Relaxed structures from a DFT study of Er on Hf's site in HfO2 (Pca21)

They can include metastable forms and reference structures, such as a clean host or a free molecule. Learned potentials proposed many of the starting structures, and made any amorphous part.

A periodic cell (ErHf31O64, charge +1), relaxed in r2SCAN with forces of up to 0.39 eV/Å left:
96
Lattice="10.4923 0 0 5.2462 -10.0601 0 5.2462 0 -10.1175" pbc="T T T"
Hf 10.641 -3.868 -10.108
Hf 15.843 -3.808 -10.094
Er 10.718 -9.002 -10.04
O 9.547 -7.13 -9.64
O 14.536 -9.875 -8.863
O 11.888 -5.245 -8.874
O 14.51 -4.859 -8.861
O 9.181 -4.761 -8.877
O 11.853 -0.247 -8.866
O 19.67 -9.93 -8.783
O 17.081 -5.203 -8.843
O 6.686 -0.258 -8.806
O 8.619 -7.229 -8.457
O 16.517 -7.875 -8.329
O 13.851 -7.233 -8.326
O 5.934 -2.866 -8.285
O 11.183 -2.901 -8.306
O 8.574 -2.153 -8.292
O 13.827 -2.222 -8.344
O 11.25 -7.941 -8.021
Hf 18.137 -9.046 -7.57
Hf 10.386 -6.17 -7.615
Hf 15.552 -6.214 -7.579
Hf 12.952 -3.866 -7.595
Hf 7.702 -3.837 -7.591
Hf 5.067 -1.179 -7.562
Hf 10.297 -1.208 -7.595
Hf 12.964 -8.906 -7.542
O 9.103 -4.856 -6.359
O 9.074 -9.886 -6.291
O 14.361 -9.883 -6.315
O 6.476 -5.219 -6.349
O 11.721 -5.246 -6.328
O 14.332 -4.856 -6.346
O 6.466 -0.211 -6.293
O 11.714 -0.212 -6.344
O 7.175 -7.881 -5.848
O 9.788 -7.195 -5.807
O 15.055 -7.182 -5.753
O 7.184 -2.854 -5.777
O 12.421 -2.87 -5.786
O 4.532 -2.174 -5.786
O 9.792 -2.182 -5.772
O 12.488 -7.939 -5.653
Hf 10.672 -8.875 -5.068
Hf 15.92 -8.883 -5.063
Hf 8.071 -6.214 -5.095
Hf 10.675 -3.856 -5.064
Hf 5.443 -3.829 -5.116
Hf 13.287 -6.204 -5.042
Hf 8.048 -1.164 -5.048
Hf 13.292 -1.19 -5.029
O 14.536 -4.783 -3.852
O 9.303 -9.874 -3.789
O 14.537 -9.851 -3.809
O 6.67 -5.197 -3.839
O 11.921 -5.208 -3.79
O 9.284 -4.83 -3.815
O 6.666 -0.192 -3.781
O 11.912 -0.143 -3.83
O 5.949 -7.862 -3.257
O 11.201 -7.87 -3.255
O 8.576 -7.203 -3.288
O 5.95 -2.853 -3.274
O 11.217 -2.835 -3.259
O 13.883 -7.165 -3.172
O 3.327 -2.158 -3.234
O 8.587 -2.163 -3.242
Hf 5.152 -6.079 -2.715
Hf 12.946 -8.87 -2.552
Hf 10.291 -6.202 -2.556
Hf 7.706 -8.888 -2.524
Hf 7.695 -3.823 -2.537
Hf 12.927 -3.825 -2.529
Hf 5.094 -1.159 -2.534
Hf 10.333 -1.139 -2.542
O 9.109 -9.851 -1.259
O 14.307 -9.866 -1.299
O 6.389 -5.227 -1.291
O 11.617 -5.16 -1.288
O 3.828 -5.026 -1.327
O 9.03 -4.836 -1.275
O 1.328 -0.305 -1.328
O 6.457 -0.159 -1.261
O 7.11 -7.808 -0.796
O 4.525 -2.213 -0.753
O 12.439 -7.835 -0.749
O 9.787 -7.197 -0.737
O 1.95 -2.932 -0.666
O 7.148 -2.859 -0.732
O 9.795 -2.134 -0.73
Hf 13.069 -6.054 -0.053
Hf 10.658 -8.883 -0.003
Hf 8.047 -6.213 -0.011
Hf 2.809 -1.18 -0.013
Hf 8.031 -1.168 -0.017
